Calculated properties

PET-OMat-S (machine-learned potential) predicts that InGaAl4N6 in #156 has a V/N of 11.7 A^3/atom. PW91 gives R-niobium pentoxide (-1% [100] uniaxial strain) a V/N of 14.6 A^3/atom. Experiment gives unstrained Nb2O5 (C2/m) a volume of 14.64 Å³/atom (diffraction). MACE-MPA-0 (machine-learned potential) gives Mn6ZnSnC2 in P4/mmm (+3.6% uniaxial strain along [100]) a V/N of 12.2 A^3/atom. CHGNet 0.3.0 (machine-learned potential) gives face-centered cubic copper ((001) plane strained biaxially by +0.8%) a V/N of 11.9 A^3/atom. In experiments on unstrained Cu (Fm-3m), the volume is 11.81 Å³/atom (diffraction). rev-vdW-DF2 predicts that orthorhombic ordered GeS$_{0.25}$Se$_{0.75}$ in Pmm2 (under 3 GPa pressure) has a V/N of 20.9 A^3/atom. PET-MAD-S 1.6 (machine-learned potential) predicts that orthorhombic ZrVSi$_2$ in Pmc2$_1$ has a V/N of 15.4 A^3/atom. PBEsol gives tetragonal Ba$_3$ZrHf$_2$O$_9$ in P4/mmm a V/N of 14.5 A^3/atom. PET-OMat-S (machine-learned potential) predicts that purple plague (AuAl$_2$) in Fm-3m has a V/N of 18.5 A^3/atom. As measured, it has a volume of 18.00 Å³/atom (diffraction).